Calculated properties

formula, space group, system, functional, remark, result, experimental value
trigonal Cu₂Zn₃, P3̄m1, lattice parameters set to Cu₂Al₃ values, r2SCAN, -, "ρ_ab (phonon-limited, 300 K) 9.499 μΩ-cm; ρ_c (phonon-limited, 300 K) 10.54 μΩ-cm; λ_ep 0.628; conduction-electron mean free path at room temperature 8.711 nm", "unstrained Cu0.4Zn0.6 (alloy, γ, I-43m): resistivity = 12 μΩ cm (298 K, approximate, read from composition curve)"
PtCuAl6, P4/mmm, -, M06-SX, -, theoretical band gap 0.0 eV, -
orthorhombic Mo₂CoB₂, Immm, -, r2SCAN, -, λ_ep 0.350; conduction-electron mean free path at room temperature 5.430 nm, -
CaSnSb2O8, Cmmm, -, r2SCAN, -, hole effective mass (harmonic mean over directions) 1.673 mₑ, -
orthorhombic Hf₂WSi₆, C222, -, r2SCAN, -, λ_ep 0.267; conduction-electron mean free path at room temperature 14.59 nm, -
orthorhombic Y₂PtAg, Amm2, -, PBEsol, -, transverse elastic wave velocity in the polycrystal 1.776 km s⁻¹; θ_D from the mean sound velocity 211.0 K, -
rhombohedral CdZn₃Te₄, R3m, uniaxially strained by +4.5% along [112̄0], HSE06, -, theoretical band gap 1.8 eV, -
monoclinic Ba₂N₂F, C2/c, biaxially strained by -1% in the (001) plane, PET-MAD-S 1.6 (machine-learned potential), without LO-TO splitting, highest Γ-point phonon frequency 1323 cm-1, -
tetragonal BaInAl, I4/mmm, -, PET-OMAD-S (machine-learned potential), -, bulk modulus K 27 GPa, -
Li2PtAl, F-43m, -, optPBE-vdW, -, average volume per atom 14 Å3/atom, volume = 13.47 Å³/atom (diffraction)
SrIr2O6, P-31m, +1.8% shear strain between [11-20] and [1-100], SevenNet-0 (machine-learned potential), -, elastic strain energy 0.321 meV/atom; shear stress component 0.393 GPa, -
tetragonal Ag₂CdSiTe₄, I4̄2m, -, PBEsol, -, VRH shear modulus G 15.16 GPa; modulus of elasticity (Hill average) 41.17 GPa; C11 61.39 GPa; C12 41.79 GPa; C13 42.33 GPa, -
tetragonal SrIn₂Se₄, I422, -, PBEsol, -, θ_D from the mean sound velocity 198.6 K, -
monoclinic K₂ThSnS₄, P2/m, -, OFR2, -, theoretical band gap 1.4 eV, -
cubic lutetium pyrosilicate, Fd3̄m, -, MACE-MPA-0 (machine-learned potential), -, lowest optical-branch frequency at the BZ center (negative for an imaginary mode) 33.08 cm-1, -
MoNb2TaC4, Pmmm, -, PBEsol, -, θ_D from the mean sound velocity 687.4 K, -
tetragonal AuPd, I4₁/amd, -, WC, doubtful, mean magnitude of the group velocity on the Fermi surface 3.203 10⁵ m/s, -
orthorhombic KIn₂F₇, Cmmm, -, PET-MAD-S 1.6 (machine-learned potential), without LO-TO splitting, highest Γ-point phonon frequency 548 cm-1, -
Mg4TaNbN6, Cm, -, PBEsol, -, bulk modulus K 115 GPa, -
rhombohedral Li₄NCl, R3̄m, biaxially strained by -0.5% in the (0001) plane, PBE0@PBE, -, theoretical E_g^dir 3.822 eV, -
rhombohedral RbClF₂, R3̄m, -, r2SCAN, -, lowest optical-branch frequency at the BZ center (negative for an imaginary mode) 62.63 cm-1; average ε_∞ 2.008; long-wavelength index of refraction (isotropic average) 1.417; Δn (n_e − n_o) 0.237, -
hexagonal LaZrZn₆, P6̄m2, -, MACE-MPA-0 (machine-learned potential), -, average volume per atom 19 Å3/atom, -
hexagonal MgAlB₄, P6/mmm, 1/1 superlattice, PBEsol, doubtful, ρ(300 K) 4 μΩ-cm, -
tetragonal BaMgGa₃, I4̄m2, -, r2SCAN, -, ρλ figure of merit for c-axis transport 26.14 10⁻¹⁶ Ω m², -